Computed values

* CuPdCo in P3̄m1, +1.5% biaxial strain in the (0001) plane, other dimensions held: GGA-PBE total magnetic moment per atom 0.6 μB/atom
* Bi2ScFeO6 in R3: GGA-PBE total magnetic moment per atom 0.5 μB/atom
* Os₂HoGe₂ in I4/mmm: r²SCAN+rVV10 total magnetic moment per atom 0.8 μB/atom
* Sr5V2InO10 in I4/mmm: PBE+U total magnetic moment per atom 0.2 μB/atom
* MnCaN₂ in P6₃/mmc, spins alternating (0001) planes: rSCAN total magnetic moment per atom 0.0 μB/atom
* Ni₂Mn₃Si in Fd3̄m, +0.5% biaxial strain in the (001) plane: r²SCAN+rVV10 total magnetic moment per atom 1.9 μB/atom
* NiPS3 in C2/m, -0.5% biaxial strain in the (001) plane: r²SCAN+rVV10 total magnetic moment per atom 0.0 μB/atom
* Pt₆VSi₆ in P6/mmm, at 10 GPa: GGA-PBE total magnetic moment per atom 0.2 μB/atom
* NiFe in P4/mmm, +6.75% shear strain between [001] and [110]: GGA-PBE total magnetic moment per atom 1.6 μB/atom [experiment: unstrained Fe0.5Ni0.5 (alloy, Fm-3m): saturation moment per atom = 1.56 μB (single crystal, 300 K, disordered, volume magnetization)]
* Ni₃MnLa₁₁Ge₆ in Cm: GGA-PBE total magnetic moment per atom 0.2 μB/atom
* Ni2MnGa in Fm-3m: GGA-PBE total magnetic moment per atom 1.0 μB/atom [experiment: saturation moment per atom = 1.04 μB]
* SrEuS₂ in P4/mmm: PBE+U total magnetic moment per atom 1.8 μB/atom
* Re3Fe3Pt2 in Amm2, -4.5% uniaxial strain along [001]: r²SCAN total magnetic moment per atom 0.8 μB/atom
* MnSnBi in Fmmm: r²SCAN total magnetic moment per atom 1.1 μB/atom
* AlCuCo in Imma, at 12 GPa: GGA-PBEsol total magnetic moment per atom 0.3 μB/atom
* vanadium disulfide (VS₂), free-standing 2D crystal, on the lattice of NbS2: GGA-PBEsol total magnetic moment per atom 0.3 μB/atom
* chromium diantimonide (CrSb₂) in Fdd2: LAK total magnetic moment per atom 0.0 μB/atom [experiment: CrSb2 (I4/mcm): saturation moment per atom = 0.4 μB (saturation moment)]
* Gd₂SiMoO₈ in I4̄, -0.75% biaxial strain in the (001) plane: GGA-PBEsol total magnetic moment per atom 1.2 μB/atom
* SnZnCu₂O₄ in P3̄m1, -1.6% biaxial strain in the (0001) plane: GGA-PBE (remark: doubtful: the smearing may have much effect on the result) total magnetic moment per atom 0.0 μB/atom
* HfVO4 in Pc, +1.5% biaxial strain in the (010) plane: GGA-PBE total magnetic moment per atom 0.2 μB/atom
* ThDy in Pm-3m: LDA+SOC (remark: not the ground state) total magnetic moment per atom 2.2 μB/atom
* FeLa₂O₄ in Fmmm: r²SCAN (remark: not the ground state) total magnetic moment per atom 0.0 μB/atom
* Ni₃Pd₂ in C2/m, spins ferromagnetic: revPBE total magnetic moment per atom 0.6 μB/atom
* AgErOS in I4̄m2: GGA-PBE total magnetic moment per atom 0.7 μB/atom